Simulation summary

We ran rSCAN on β-chromium phosphate (remark: not the ground state) and found that its magnetic moment is 0.50 Bohr magnetons per atom.
As measured, CsCrS2O8 (P-3) has a saturation moment per atom of 0.25 μB (powder, 1.8 K, magnetisation against field). We ran r2SCAN meta-GGA on CsCrS2O8 (#150) and found that its magnetic moment is 0.00 Bohr magnetons per atom.
When V6RhCo6Ga16 (Fm-3m) is calculated with DFT (PBE), the magnetic moment is 0.05 Bohr magnetons per atom.
When Sc5Ni4Ge2Si4 (#71) is calculated with DFT (PBE), the magnetic moment is 0.00 Bohr magnetons per atom.
We ran DFT (PBE) on NiMn2Se4 (#227) (remark: doubtful) and found that its magnetic moment is 0.83 Bohr magnetons per atom.
We ran r2SCAN meta-GGA on SrZrFe4 (#216) (at 4 GPa) and found that its magnetic moment is 1.25 Bohr magnetons per atom.
When β-NiMn is calculated with DFT (PBEsol), the magnetic moment is 2.15 Bohr magnetons per atom.
We ran DFT (PBE) on CoNi3O4 (#65) (+3% uniaxial deformation along [001], cell otherwise fixed) and found that its magnetic moment is 1.09 Bohr magnetons per atom.
In experiments on unstrained Fe0.75Pt0.25 (Pm-3m), the saturation moment per atom is 2.15 μB. When PtFe3 (P4/mmm) (on the lattice of MnFe3) is calculated with LAK, the magnetic moment is 2.27 Bohr magnetons per atom.
Measurements on MnSb (P63/mmc) find a saturation moment per atom of 1.75 μB (NiAs type, extrapolated to 0 K). We ran DFT (PBE) on NiAs-type manganese antimonide (#194) and found that its magnetic moment is 1.58 Bohr magnetons per atom.
In experiments on unstrained BaFeO3 (cubic perovskite, Pm-3m), the saturation moment per atom is 0.7 μB (powder, in a saturating field, magnetisation). We ran DFT (PBE) on BaFeO3 (#221) (strained +1.5% in shear between [001] and [110]) and found that its magnetic moment is 0.72 Bohr magnetons per atom.
We ran DFT-LDA on iron vanadate (FeVO4) (#63) and found that its magnetic moment is 0.70 Bohr magnetons per atom.
When EuGa3Al (#107) (+0.8% [001] uniaxial strain) is calculated with DFT (PBE), the magnetic moment is 1.37 Bohr magnetons per atom.
When SrMnFeF7 (#5) is calculated with PBE+U, the magnetic moment is 0.00 Bohr magnetons per atom.
When unstrained CrSb2 (I4/mcm) is measured, the saturation moment per atom is 0.4 μB (saturation moment). We ran DFT-LDA on chromium diantimonide (CrSb2) (#43) (ε_biax = +1.5% in the (010) plane) and found that its magnetic moment is 0.00 Bohr magnetons per atom.
When spinel MnIn2O4 (ε_biax = +1.5% in the (001) plane) is calculated with r2SCAN meta-GGA, the magnetic moment is 0.00 Bohr magnetons per atom.
We ran r2SCAN meta-GGA on Mn3Fe4CdO12 (C2/m) and found that its magnetic moment is 0.18 Bohr magnetons per atom.
When RuFe6 (#12) (+3% [010] uniaxial strain) is calculated with r2SCAN meta-GGA, the magnetic moment is 2.35 Bohr magnetons per atom.
We ran DFT (PBEsol) on La2FeAlO6 (R-3) (+1% biaxial strain in the (0001) plane, other dimensions held) and found that its magnetic moment is 0.10 Bohr magnetons per atom.
We ran PBE+U on Eu5Bi2P2 (#64) and found that its magnetic moment is 3.88 Bohr magnetons per atom.
We ran RPBE on PbCo2CO (#69) (in the unit cell of BaCo2CO) and found that its magnetic moment is 0.06 Bohr magnetons per atom.
When WVO4 (#187) is calculated with r2SCAN meta-GGA, the magnetic moment is 0.14 Bohr magnetons per atom.
We ran DFT (PBEsol) on Sr2TiMnO6 (#123) (+1.2% [110] uniaxial strain) (remark: not the ground state) and found that its magnetic moment is 0.30 Bohr magnetons per atom.
When AgCrZrSe4 (#10) is calculated with r2SCAN meta-GGA, the magnetic moment is 0.43 Bohr magnetons per atom.